Simulation summary

Within revTPSS, In₇AlN₇As (Pm, monoclinic) is found to have an electronic DOS in a window of about ±0.4 eV centered on the Fermi energy of 0.058 states/eV per atom.
Within GGA-PBEsol, a sheet of PbO is found to have an average nearest-neighbor distance of 2.318 Å, a distance between the outermost atomic planes of 2.397 Å and a mean Pb-site bond distance (CN = 4) of 2.318 Å.
MnVBi₂Br₂ (Pm, monoclinic) was studied in DFT-LDA (remark: not the ground state), where its electronic DOS in a window of about ±0.2 eV centered on the Fermi energy equals 0.753 states/eV per atom, its spin polarization around the Fermi energy equals 5.44 % and its maximum local spin moment equals 3.595 Bohr magnetons.
Within vdW-DF-cx, In3GaTe2Se2 (Cm) (-1.5% uniaxial strain along [100], other dimensions held) (remark: doubtful: the gap is so narrow that the bands may be crossed or inverted) is found to have a computed E_g^dir of 0.140 eV.
HfMoO5 (Pm) (+1.5% uniaxial strain along [100]) was studied in GGA-PBE, where its largest O–ligand distance in the first coordination shell equals 2.222 Å and its average transverse strain equals -0.391 %.
InGaAs2 (P3m1) was studied in DFT-LDA, where its lowest Γ-point phonon frequency excluding acoustic modes (imaginary reported as negative) equals 44.28 1/cm.
Within GGA-PBE, ZnIn₂SnO₆ (R3̄, rhombohedral) (cell parameters taken from ZnIn₂GeO₆) is found to have an average nearest-neighbor distance of 2.047 Å and a mean Sn-site bond distance (CN = 6) of 2.039 Å.
Within GGA-PBE, TiSiC₂ (P3m1, trigonal) is found to have a volume of 12 Å³/atom.
LaB₆ (Pm3̄m, cubic) (P = 6 GPa) was studied in rSCAN, where its electronic DOS in a window of about ±0.2 eV centered on the Fermi energy equals 0.119 states/eV per atom.
Within rSCAN, Sn₃Si₃C₄Ge₂ (P3m1, trigonal) (P = 20 GPa) is found to have an electronic DOS in a window of about ±0.4 eV centered on the Fermi energy of 0.137 states/eV per atom.
Within PET-MAD-S 1.6+D3(BJ) (machine-learned potential), TaNbP₂ (Pc, monoclinic) is found to have a volume of 16 Å³/atom.
Sc₂InGaO₆ (R3, rhombohedral) (R3 ordered phase, 75% dissimilar pairs) was studied in GGA-PBE, where its energy difference ΔE with respect to the R3 arrangement having 100% dissimilar-atom pairs equals -5.421 meV atom⁻¹.
Within PET-OMAD-S (machine-learned potential), CdHgTe2 (P3m1) is found to have a heat of formation of -0.3 eV per atom.
Within r²SCAN, RuRhAl₂ (Fm3̄m, cubic) (cell parameters taken from RuCoAl₂) is found to have a bulk modulus B_0 of 291 GPa.
Within PBE0@PBE, BN (Fmm2, orthorhombic) is found to have a computed E_g^dir of 6.668 eV. When BN (hexagonal (layered), P63/mmc) is measured, the smallest direct gap is 6.42 eV (film, 300 K, photocurrent excitation spectroscopy).
Co₃Pd₂Ni₃ (Pm, monoclinic) was studied in GGA-PBEsol, where its electronic DOS in a window of about ±0.2 eV centered on the Fermi energy equals 1.276 states/eV per atom, its spin polarization around the Fermi energy equals -76.13 % and its maximum local spin moment equals 1.895 Bohr magnetons.
Within SCAN, CsCl-type MgPd (Pm-3m) is found to have a volume of 15 Å³/atom. In experiments on it, the volume is 15.19 Å³/atom (diffraction).
Within HSE06@PBE, Ge3Si7 (Imm2) (+3% biaxial strain in the (001) plane) is found to have a computed bandgap energy of 0.6 eV. When Si0.7Ge0.3 (alloy, amorphous) is measured, the optical gap is 1.5 eV (film, hydrogenated (a-SiGe:H), Tauc plot).
PtS (P42/mmc) (-2% biaxial strain in the (001) plane) was studied in GGA-PBEsol, where its volume equals 18 Å³/atom. Experiment gives unstrained PtS (P42/mmc) a volume of 18.36 Å³/atom (diffraction).
Within LAK, WReS₃Te (P3m1, trigonal) is found to have an electronic DOS in a window of about ±0.2 eV centered on the Fermi energy of 0.237 states/eV per atom, a spin polarization around the Fermi energy of 75.00 % and a maximum local spin moment of 1.019 Bohr magnetons.
Within PET-MAD-S 1.6 (machine-learned potential), Ca₂Si₃C (R32, rhombohedral) (uniaxial strain ε = +2.4% along [11̄00]) is found to have an elastic strain energy of 2.712 meV atom⁻¹ and a uniaxial stress (+ tensile, − compressive) of 1.963 GPa.
FePb₂TaO₆ (Fm3̄m, cubic) (cell parameters taken from ScPb₂TaO₆) was studied in GGA-PBEsol, where its average nearest-neighbor distance equals 2.182 Å and its mean Fe-site bond distance (CN = 6) equals 2.050 Å.
RbH2PO4 (I-42d) was studied in r²SCAN, where its volume equals 13 Å³/atom. In experiments on RbH2PO4 (Fdd2), the volume is 13.04 Å³/atom (diffraction).
In₂PAs (P4̄m2, tetragonal) (uniaxial strain ε = +1.5% along [001]) was studied in DFT-LDA (remark: without LO-TO splitting), where its highest optical phonon frequency at Γ equals 303 1/cm.